DFT results

LiTaO3 in Pnma | PBE | mean atomic volume 10.7 A^3/atom; vs observed: LiTaO3 (R3c): volume = 10.57 Å³/atom (293 K, diffraction)
tin sulfide SnS2 in Fd-3m, -1.6% uniaxial strain along [111] | PET-OMat-S+D3(BJ) (machine-learned potential) | mean atomic volume 22.8 A^3/atom
B1 TaC, at 7.5 GPa | PBEsol | mean atomic volume 10.7 A^3/atom; vs observed: TaC (Fm-3m) at ambient pressure: volume = 11.04 Å³/atom (diffraction)
InVP2Br2 in P-6m2, +1% biaxial strain in the (0001) plane | PBE+D3(BJ) | mean atomic volume 23.2 A^3/atom
Cu in Fm-3m | PBEsol | mean atomic volume 11.4 A^3/atom; vs observed: volume = 11.81 Å³/atom (diffraction)
potassium lithium niobium oxide KLiNb2O6 in R32 | PBEsol | mean atomic volume 11.9 A^3/atom
LaPbAlNbO6 in F-43m, +1% biaxial strain in the (111) plane | PET-OMat-S (machine-learned potential) | mean atomic volume 12.5 A^3/atom
GeSi3C3Sn in Cm, -0.5% biaxial strain in the (100) plane | PET-OMat-S (machine-learned potential) | mean atomic volume 13.9 A^3/atom
SrCaHfNbO6 in F-43m | SevenNet-l3i5 (machine-learned potential) | mean atomic volume 13.8 A^3/atom
potassium platinum bromide K2PtBr4 in P4/mmm, +0.8% biaxial strain in the (001) plane | PET-OMat-S (machine-learned potential) | mean atomic volume 36.7 A^3/atom
Ta2TiC3 in P-3m1, -1.5% biaxial strain in the (11-20) plane | SevenNet-l3i5 (machine-learned potential) | mean atomic volume 10.7 A^3/atom
GeHf2O6 in C2 | MACE-MPA-0+D3(BJ) (machine-learned potential) | mean atomic volume 19.3 A^3/atom
yttrium scandium aluminum nitride Y2ScAlN4 in R-3m | PET-OMat-S (machine-learned potential) | mean atomic volume 12.3 A^3/atom
tungsten molybdenum chromium nitride W2MoCrN4 in P3m1, +1% biaxial strain in the (10-10) plane | SevenNet-0 (machine-learned potential) | mean atomic volume 10.1 A^3/atom
Si3GeSn2 in Imm2 | PBEsol | mean atomic volume 24.9 A^3/atom
3R-CuAlO2 | rigid-ion Morse (force field) | mean atomic volume 9.8 A^3/atom; vs observed: volume = 10.04 Å³/atom (diffraction)